Computed values

| Compound | Space group | Case | Theory | Remark | Result | measured |
|---|---|---|---|---|---|---|
| (0001)-oriented ScInO3 surface | R-3 | 19.1 Å slab | PBEsol | - | theoretical band gap 2.98 eV | - |
| YGa4AlN6 | Cm | neutral Ga vacancy (site 2 of 2), 36-atom cell | optB88-vdW | - | net spin magnetic moment per cell 3 Bohr magnetons; maximum local spin moment 0.615 Bohr magnetons | - |
| (11-20)-oriented CuZnSe2 surface | R3m | 7.8 Å slab | MACE-MPA-0 (machine-learned potential) | - | surface energy per unit area 0.34 J/m2 | - |
| NiCu2 | I4/mmm | neutral Ni vacancy, 27 atoms/cell | r2SCAN | doubtful | density of states within about 0.4 eV of the Fermi energy 0.637 states/eV per atom; electron spin polarization in an energy window around EF -32.67 %; net spin magnetic moment per cell 2.505 Bohr magnetons; maximum local spin moment 0.417 Bohr magnetons | - |
| ordered FeSe0.5Te0.5 | P-6m2 | - | PBE | - | total magnetic moment per atom 1.12 μB per atom | - |
| InGaO3 | R32 | neutral Ga vacancy, 40 atoms/cell | PBE | - | net spin magnetic moment per cell 3 Bohr magnetons; maximum local spin moment 0.316 Bohr magnetons | - |
| Mg2ZnPd | Fm-3m | (110) surface, 4.6 Å film | MACE-MPA-0 (machine-learned potential) | - | surface energy per unit area 0.80 J/m2 | - |
| ordered W0.5Mo0.5Ge0.5Si1.5 | Amm2 | neutral W vacancy, 36 atoms/cell | LDA | - | density of states within about 0.4 eV of the Fermi energy 0.149 states/eV per atom | - |
| Ge3H | - | 2D sheet, Br-terminated in place of the outermost H | PBE+D3(BJ) | - | E_vac − E_CBM 5.27 eV | - |
| Ga3AsSb2 | Imm2 | (100) surface, 8.6 Å film | HSE06 | - | E_vac − E_CBM 3.70 eV | - |
| GeSiCSn | P3m1 | B on the C site, 11.1% B-doped | PBE | - | density of states within about 0.4 eV of the Fermi energy 0.094 states/eV per atom | - |
| zinc-blende titanium monocarbide | F-43m | - | PBEsol | - | volume per atom 12.9 A^3/atom | TiC (Fm-3m): volume = 10.13 Å³/atom (diffraction) |
| (11-20)-oriented Ga3P2As surface | P3m1 | 7.7 Å slab | MS2 | - | ionization potential 5.43 eV | - |
| Zr2CN | R-3m | O on the C site, 1 in every 7 substituted | PBEsol | - | density of states within about 0.4 eV of the Fermi energy 0.253 states/eV per atom | - |
| WVS4 | P-6m2 | Bi on the vanadium site, 1 in every 4 substituted | PET-OMat-S (machine-learned potential) | doubtful: it includes the strain energy of another functional's geometry | substitution energy E_sub 5.17 eV | - |
| o-hafnium dioxide | Pca21 | Nb on the Hf site, 12.5% Nb-doped | PBEsol | - | cell length a 5.196 Å; unit-cell edge length b 4.985 Å; c 5.018 Å; average bond length at the dopant site (7 nearest neighbors) 2.112 Å; volume change per atom -0.472 % | - |
| GaP | I-4m2 | under +2.4% of biaxial strain in the (001) plane | PBEsol | - | cell length a 3.936 Å; c 5.317 Å | - |
| (010)-oriented TlTaS3 surface | Pnma | 3.5 Å slab | r2SCAN | - | surface energy per unit area 0.24 J/m2 | - |
| (010)-oriented TiTaNbMo3 surface | Cmm2 | 6.8 Å slab | LDA | - | surface energy per unit area 2.81 J/m2 | - |
| Ta3Ge5Si | C2 | neutral Ta vacancy (next to 9 Ge and 1 Si), 27-atom cell, from the pure elements | PBEsol | doubtful: it includes the strain energy of another functional's geometry | formation energy 2.54 eV | - |
| ferroelectric LiTaO3 | R3c | neutral O vacancy, 40-atom cell | HSE06@PBE | - | theoretical largest eigenvalue gap in the neighborhood of the Fermi level 3.946 eV; theoretical E_LUMO − E_HOMO 1.279 eV | undoped LiTaO3 (R3c): band gap = 4.7 eV |
| (010)-oriented ordered Al0.5In0.25Ga0.25Te0.75Se0.25 surface | Immm | 8.8 Å slab | PBEsol | - | surface energy per unit area 0.33 J/m2 | - |
| WIr3O8 | Immm | - | LDA | - | density of states within about 0.4 eV of the Fermi energy 0.457 states/eV per atom | - |
| (11-20)-oriented ordered Cd0.5Hg0.5Te surface | R3m | 4.7 Å slab | HSE06 | - | ionization potential 5.66 eV | - |
| (010)-oriented SrSiN2 surface | P21/c | 3.6 Å slab | HSE06@PBE | - | ionization potential 4.04 eV | - |
| HfSSe | - | neutral Se vacancy in a sheet, 36-atom cell | WC | - | theoretical largest eigenvalue gap in the neighborhood of the Fermi level 0.999 eV; theoretical E_LUMO − E_HOMO 0.000 eV | - |
| Rb2S3 | Cmc21 | (100) surface, 3.7 Å film | HSE06@PBE | - | theoretical band gap 2.65 eV | - |
| SnSi4C5 | P3m1 | neutral Si vacancy (site 1 of 4), 30-atom cell, from the pure elements | PW91 | doubtful: it includes the strain energy of another functional's geometry | formation energy 6.78 eV | - |
| CdI2-type hafnium diselenide | - | 2D sheet, 3-layer stack | PBE+D3(BJ) | - | ionization potential 5.44 eV | - |
| Pd5CdSe | P4/mmm | Pt substituting for Pd (11-fold site), 10% Pt | BLYP | - | density of states within about 0.4 eV of the Fermi energy 0.364 states/eV per atom | - |
| CsRbO6Cl2 | R3m | - | PBE | doubtful | c 18.68 Å | - |
| ordered Ga0.5Al0.5Sb | Cm | - | MACE-MPA-0 (machine-learned potential) | - | volume per atom 24.0 A^3/atom | - |